Computed values

formula	space group	case	functional	result	measured
rock-salt InAs	-	-	RPBE	cell volume per atom 24.3 Å^3/atom	InAs (F-43m): volume = 27.79 Å³/atom (diffraction)
Sc₃InN₄	R3̄m, No. 166	[11̄00] axis strained uniaxially by +3.6%	PBE	a-axis length 3.316 Å; lattice constant c 31.22 Å; theoretical density 5.240 g cm⁻³; mean distance to the closest neighbouring atom 2.262 Å; shortest N–X distance (X in the first shell) 2.248 Å; longest N bond length in the first coordination shell 2.408 Å	-